Computed values

r2SCAN+SOC gives ZrTi$_3$N$_4$ in I4/mmm a mean atomic volume of 10.2 Å³ per atom. vdW-DF3-opt2 gives CaScCu$_2$Pb$_2$ in P$\bar{3}$m1 (under biaxial strain of +1.5% in the (0001) plane) a mean atomic volume of 21.8 Å³ per atom. HSE predicts that FrPtH in Cmcm has a mean atomic volume of 27.9 Å³ per atom. PET-OMat-S (machine-learned potential) gives Ca$_4$Au in Pm$\bar{3}$m a mean atomic volume of 39.0 Å³ per atom. BEEF-vdW gives Y$_3$Ru$_2$In in P4/mmm (under biaxial strain of +1% in the (110) plane) a mean atomic volume of 22.6 Å³ per atom. r²SCAN gives Ba2AlTaO6 in Fm-3m a mean atomic volume of 12.7 Å³ per atom. r2SCAN+rVV10 gives Ag$_2$As in P4/nmm a mean atomic volume of 18.4 Å³ per atom. Experiment gives LuH2 (Fm-3m) a volume of 10.62 Å³/atom (diffraction). PET-OMat-S (machine-learned potential) gives cubic LuH$_2$ a mean atomic volume of 10.5 Å³ per atom. MS0 predicts that trigonal K4O6SSe in P3m1 (-3% biaxial strain in the (0001) plane) has a mean atomic volume of 18.2 Å³ per atom. MACE-MPA-0 (machine-learned potential) gives ScMn$_2$Si$_2$ in I4/mmm a mean atomic volume of 14.6 Å³ per atom. GGA-PBEsol gives Al$_5$P$_4$As in I$\bar{4}$ a mean atomic volume of 20.9 Å³ per atom. In experiments on unstrained TaSe2 (P63/mmc), the volume is 21.75 Å³/atom (diffraction). HSE06+D3(BJ) predicts that TaSe$_2$ in R$\bar{3}$m (under biaxial strain of +2% in the (0001) plane) has a mean atomic volume of 21.4 Å³ per atom. OFR2 predicts that NbSiP in P4/nmm has a mean atomic volume of 15.0 Å³ per atom. r²SCAN gives Cs2PdTe2 in Immm a mean atomic volume of 39.1 Å³ per atom. r²SCAN gives Zr6WPt in I4/mmm (at 4.5 GPa) a mean atomic volume of 20.0 Å³ per atom. r²SCAN gives HgPb$_3$Sn$_2$Te$_6$ in C2/m a mean atomic volume of 32.9 Å³ per atom. HSE predicts that NbRuMo$_4$ in P3m1 has a mean atomic volume of 15.4 Å³ per atom. DFT-LDA predicts that LaBr$_2$Cl in Cmcm has a mean atomic volume of 27.8 Å³ per atom. TPSS predicts that Cs2AsCl5 in I4mm has a mean atomic volume of 37.9 Å³ per atom. In the lab, WRh3 (P63/mmc) shows a volume of 14.00 Å³/atom (diffraction). GGA-PBEsol gives WRh$_3$ in P6$_3$/mmc a mean atomic volume of 13.9 Å³ per atom. Experiment gives GaAsO4 (P3121) a volume of 13.63 Å³/atom (293 K, diffraction). r²SCAN predicts that GaAsO$_4$ in I4$_1$/amd has a mean atomic volume of 10.3 Å³ per atom. PBEsol+D3(BJ) predicts that Ba$_3$SnS$_4$ in Pmm2 (pressure: 2 GPa) has a mean atomic volume of 26.5 Å³ per atom. Experiment gives NbPS (Immm) a volume of 16.08 Å³/atom (diffraction). GGA-PBEsol gives NbPS in Immm a mean atomic volume of 15.8 Å³ per atom. HSE predicts that KRhF$_6$ in R$\bar{3}$ has a mean atomic volume of 15.8 Å³ per atom.